We ran HSE06@PBE on tetragonal Ca4PSbO (I4mm, tetragonal) (-0.8% (001) biaxial strain) and found that its theoretical band gap is 2.0 eV.

In experiments on BaSrTi2O6 (alloy, Pm-3m), the band gap is 3.46 eV (film, optical absorption edge). When tetragonal BaSrTi2O6 (BST50) (P4mm, tetragonal) is calculated with LDA+SOC, the theoretical band gap is 1.8 eV.

In the lab, TeO2 (P43212) shows an optical gap of 3.69 eV (from a Tauc plot for an indirect gap, at room temperature, by diffuse reflectance, on a powder). We ran DFT-PBE on paratellurite (tellurium dioxide) and found that its theoretical band gap is 2.9 eV.

When hexagonal InScSe3 (P63/mmc, hexagonal) is calculated with DFT-PBE, the theoretical band gap is 0.3 eV.

We ran AM05 on tetragonal InLiO (P4/mmm, tetragonal) and found that its theoretical band gap is 0.0 eV.

When GaAlO3 (alloy, R-3c) is measured, the band gap is 6.45 eV (film, XPS energy-loss onset). When rhombohedral GaAlO3 (R-3, rhombohedral) is calculated with GW (G0W0@PBE), the theoretical band gap is 5.9 eV.

We ran PBE0 on trigonal InGa2Al3N6 (P3m1, trigonal) (-0.8% (10-10) biaxial strain) and found that its theoretical band gap is 3.2 eV.

We ran PW91 on orthorhombic ZrHfSiGe (Pmmm, orthorhombic) (lattice parameters set to ZrTiSiGe values) and found that its theoretical band gap is 0.0 eV.

When monoclinic TiBr4 (titanium tetrabromide) (C2/c, monoclinic) (+2.4% (001) biaxial strain) is calculated with DFT-PBE, the theoretical band gap is 1.7 eV.

When trigonal ScCu2GaO4 (P-3m1, trigonal) (under uniaxial strain of +1.6% in the [0001] direction, other dimensions fixed) is calculated with DFT (LDA), the theoretical band gap is 0.8 eV.

In the lab, AlP (sphalerite, F-43m) at ambient pressure shows a band gap of 2.5 eV (298 K). We ran DFT (LDA) on AlP (P63/mmc) (at 3 GPa) and found that its theoretical band gap is 0.0 eV.

When Sr2NiMoO6 (I4/m) is measured, the band gap is 2.1 eV (nanostructure, optical absorption). We ran LDA+U on tetragonal Sr2NiMoO6 (strontium nickel molybdate) (I4/m, tetragonal) (uniaxial [100] strain of +3%) and found that its theoretical band gap is 2.0 eV.

We ran HSE06@PBE on tetragonal KSrZrNbO6 (P4/nmm, tetragonal) (+2.25% biaxial strain parallel to (001), zero out-of-plane strain) and found that its theoretical band gap is 3.0 eV.

When monoclinic InGa2BN4 (Cm, monoclinic) (under 5 GPa) is calculated with PBE+rVV10L, the theoretical band gap is 1.1 eV.

When monoclinic MgSn3Zn2O6 (Pm, monoclinic) (-1.5% biaxial strain parallel to (001), zero out-of-plane strain) is calculated with revPBE+D3(BJ), the theoretical band gap is 1.1 eV.

We ran DFT (LDA) on hexagonal ZrBeSi (P63/mmc, hexagonal) (-0.75% (10-10) biaxial strain) and found that its theoretical band gap is 0.0 eV.

We ran DFT (LDA) on Ga5Al3Se6S2 (P3m1) (+1% biaxial strain in the (0001) plane) and found that its theoretical band gap is 0.7 eV.

We ran hybrid DFT (HSE06) on orthorhombic Cu3NbSe2S2 (Cmm2, orthorhombic) (+1% (001) biaxial strain) and found that its theoretical band gap is 2.4 eV.

When hexagonal VNbC2 (P-6m2, hexagonal) (-1% (0001) biaxial strain) is calculated with revPBE, the theoretical band gap is 0.0 eV.

We ran DFT (LDA) on monoclinic Pt2Pd2GeSi3 (Pm, monoclinic) (uniaxial [001] strain of +3%) and found that its theoretical band gap is 0.0 eV.

We ran HSE06@PBE on a sheet of Tl2O and found that its theoretical band gap is 1.5 eV.

When trigonal B2NP (P3m1, trigonal) is calculated with hybrid DFT (HSE06), the theoretical band gap is 1.1 eV.

We ran DFT-PBEsol on Ta3VO10 (Pm) (+1% biaxial strain in the (001) plane) and found that its theoretical band gap is 1.4 eV.

When Li4Cd2SnGeS8 (Pm) (at 2 GPa) is calculated with PBE0@PBE, the theoretical band gap is 4.0 eV.

We ran hybrid DFT (HSE06) on tetragonal ordered Ge0.5Sn0.5O (P4/nmm, tetragonal) (under 8 GPa) and found that its theoretical band gap is 0.0 eV.

We ran LDA (VWN) on orthorhombic ordered Ge0.5Si0.5O2 (Cmmm, orthorhombic) (uniaxial [100] strain of +2%) and found that its theoretical band gap is 2.5 eV.

Experiment gives LiBr (rock salt, Fm-3m) at ambient pressure a band gap of 7.6 eV (mostly low-temperature values). We ran GW (G0W0@PBE) on rock-salt lithium bromide (under 1.5 GPa) and found that its theoretical band gap is 7.4 eV.

When MgCd2Zn3O6 (R3) is calculated with DFT-PBEsol, the theoretical band gap is 0.5 eV.

We ran DFT-PBEsol on monoclinic V3Mn3Pb2 (Pm, monoclinic) (lattice parameters set to V3Mn3Sn2 values) and found that its theoretical band gap is 0.0 eV.

In experiments on HgSe (F-43m), the band gap is 0.0 eV (zero-gap material). We ran rev-vdW-DF2 on cinnabar-type mercury selenide and found that its theoretical band gap is 0.5 eV.

When SnS2 (P-3m1) is measured, the band gap is 2.1 eV (n-type). When 1T-tin disulfide (+0.5% (0001) biaxial strain) is calculated with GW (G0W0@PBE), the theoretical band gap is 2.0 eV.

When hexagonal Bi2InGaO6 (P-6m2, hexagonal) (under 3 GPa) is calculated with DFT (r2SCAN), the theoretical band gap is 1.6 eV.